Calculated properties

r2SCAN meta-GGA predicts that Zn3Ni4 (R-3) has an atomic volume of 11 Å3/atom.

r2SCAN meta-GGA gives Hf4Co3Ni (R-3m) an atomic volume of 16 Å3/atom.

r2SCAN meta-GGA gives LiPrS2O8 (P21/c) an atomic volume of 13 Å3/atom. Measurements on it find a volume of 12.90 Å³/atom (diffraction).

r2SCAN meta-GGA gives Zn2MgTeO6 (C2/c) an atomic volume of 11 Å3/atom.

r2SCAN meta-GGA gives HfCrRuGa (F-43m) an atomic volume of 15 Å3/atom.

r²SCAN+rVV10 gives ordered Sr3Sb1.5P0.5 (P21/c) an atomic volume of 39 Å3/atom.

r²SCAN+rVV10 predicts that GaInTe3 (P21/c) has an atomic volume of 34 Å3/atom.

r2SCAN meta-GGA gives Pt3LaGe2 (C2/m) an atomic volume of 19 Å3/atom.

r2SCAN meta-GGA predicts that Sc3Ag2Zn7 (R-3m) has an atomic volume of 17 Å3/atom.

r2SCAN meta-GGA gives AuPd2Ca6N (P21/c) an atomic volume of 25 Å3/atom.

r2SCAN meta-GGA gives CuPt2Cr (I4/mmm) an atomic volume of 14 Å3/atom.

r2SCAN meta-GGA gives Pt3Co8 (C2/m) an atomic volume of 12 Å3/atom.

r2SCAN meta-GGA predicts that ZnPtRhTa (I-4m2) has an atomic volume of 15 Å3/atom.

r2SCAN meta-GGA gives ZrSc3Na3S8 (R-3m) an atomic volume of 21 Å3/atom.

r2SCAN meta-GGA predicts that FeRh5Pd2 (I4/mmm) has an atomic volume of 14 Å3/atom.

r2SCAN meta-GGA gives CaPd4B (Pnma) an atomic volume of 16 Å3/atom.

r²SCAN+rVV10 predicts that Bi3Ca7N2 (I4/mmm) has an atomic volume of 25 Å3/atom.

r²SCAN+U+rVV10 predicts that MnMgTlBr5 (C2/c) has an atomic volume of 31 Å3/atom.

r²SCAN+rVV10 predicts that La2(C4O4)(SO4)2·4H2O (P21/c) has an atomic volume of 11 Å3/atom. Measurements on La2(C4O4)(SO4)2·4H2O (P21/c) find a volume of 10.85 Å³/atom (diffraction).

r2SCAN meta-GGA gives Nb3Ti3Ge2 (R32) an atomic volume of 17 Å3/atom.

r²SCAN+rVV10 gives K2LiIrCl6 (P-3m1) an atomic volume of 24 Å3/atom.

r2SCAN meta-GGA predicts that V2Pd9Al (P4/mmm) has an atomic volume of 15 Å3/atom.

r2SCAN meta-GGA predicts that Y4AsP2Se (P2/m) has an atomic volume of 24 Å3/atom.

r2SCAN meta-GGA gives ScYTeS (R3m) an atomic volume of 23 Å3/atom.